First-principles data

SevenNet-l3i5 (machine-learned potential) predicts that Ti_Sc in ScIn2AlO6 (#146) (1 in every 4 substituted) has an energy of substitution of 1.3 eV.

HSE06@PBE predicts that SnSi2O6 (#5) has a theoretical E_g of 5.3 eV.

GGA-PBEsol predicts that the (101) surface of tetragonal WSi2 (I4/mmm) (11.9 Å film) has a density of states within about 0.2 eV of the Fermi energy of 0.428 states/eV per atom.

GGA-PBE gives neutral V_La in LaYAl2O6 (#155) (40-site supercell) a mean radial displacement of the defect's first coordination shell (positive outward) of 0.072 angstrom and a displacement d_max of the most displaced host atom of 0.095 angstrom.

MACE-MPA-0 (machine-learned potential) gives Fe5CoNi4 (#10) an isotropic shear modulus μ (Hill approximation) of 73.81 GPa and a Hill-averaged Young's modulus of 193.2 GPa.

BLYP gives Ni2SeS(11-20) surface (#187) (thickness t = 7.1 Å) a work function φ of 4.6 eV.

TPSS gives Pd4Ni2Ge3 (#38) (remark: doubtful: it includes the strain energy of another functional's geometry) a ΔH_f of -0.5 eV atom⁻¹.

GGA-PBEsol gives neutral V_W in W2MoSi6 (#69) (27-site supercell) a density of states within about 0.4 eV of the Fermi energy of 0.163 states/eV per atom.

LDA (VWN) gives ZrTiTe4 (#10) (remark: doubtful: the k-mesh, or the interpolation on it, may be too coarse) a density of states within about 0.2 eV of the Fermi energy of 0.393 states/eV per atom.

GGA-PBEsol gives neutral Li_Ag (next to 1 Bi, 3 In and 10 Li) in Li4Ag2InBi (#160) (32-site supercell) a density of states within about 0.4 eV of the Fermi energy of 0.262 states/eV per atom.

GGA-PBE gives a sheet of Hf2SnS6 a valence band maximum below the vacuum level of 6.5 eV.

DFT-LDA predicts that a two-dimensional (2D) nanosheet of TaSnSe4 (#10) (number of layers: 2) (remark: doubtful: it includes the strain energy of another functional's geometry) has an energy of cleavage of 0.3 J/m².

GGA-PBEsol predicts that neutral V_Al in WAl12 (#204) (26-atom cell, Al-rich growth conditions) has an E_f of 1.8 eV.

revPBE gives neutral V_Ti (10-fold site) in ZrTi3Si8 (#21) (36 atoms per supercell, pure elements as reference) (remark: doubtful: it includes the strain energy of another functional's geometry) an E_f of 3.7 eV.

r²SCAN+D3(BJ) gives a two-dimensional (2D) nanosheet of gamma-indium(II) selenide (#160) (number of layers: 3) a hole effective mass m_h* harmonically averaged over directions of 3.238 m_e.

BLYP gives Ta_Ir in rutile iridium(IV) oxide (1 in every 8 substituted) a density of states within about 0.4 eV of the Fermi energy of 0.406 states/eV per atom.

GGA-PBE predicts that Cd4Hg2Se5S (#156) has an atomic volume of 30 Å³/atom.

SevenNet-l3i5 (machine-learned potential) predicts that GaAl5N6 (#157) has a K_0 of 192 GPa.

GGA-PBE gives cadmium monoxide (CdO) (#216) a K_0 of 92 GPa. Experimentally, CdO (monteponite, Fm-3m) has a bulk modulus of 148 GPa (isothermal).

GGA-PBEsol gives a two-dimensional (2D) nanosheet of 6H-cadmium diiodide (#164) (1-layer) a theoretical E_g^dir of 2.604 eV. As measured, CdI2 (P63mc) has a smallest direct gap of 3.8 eV (at an unstated temperature, by optical reflectivity, on a single crystal).

GGA-PBE gives delta-titanium(III) nitride(110) surface (thickness t = 10.4 Å) a work function φ of 3.1 eV. Measurements on TiN (Fm-3m) find a work function of 3.74 eV (approximate value).

MACE-MPA-0 (machine-learned potential) predicts that the (11-20) surface of In2PSb (P3m1) (6.5 Å film) has a surface formation energy of 0.4 J/m².

DFT-LDA gives the (001) surface of bcc Fe (Im-3m) (9.9 Å film) a density of states within about 0.2 eV of the Fermi energy of 1.330 states/eV per atom, a near-E_F spin polarization of -10.63 % and a maximum atom-resolved spin moment of 2.842 μB.

WC predicts that Ba2SrHfTi2O9 (#156) (remark: doubtful: it includes the strain energy of another functional's geometry) has a ΔH_f of -3.3 eV atom⁻¹.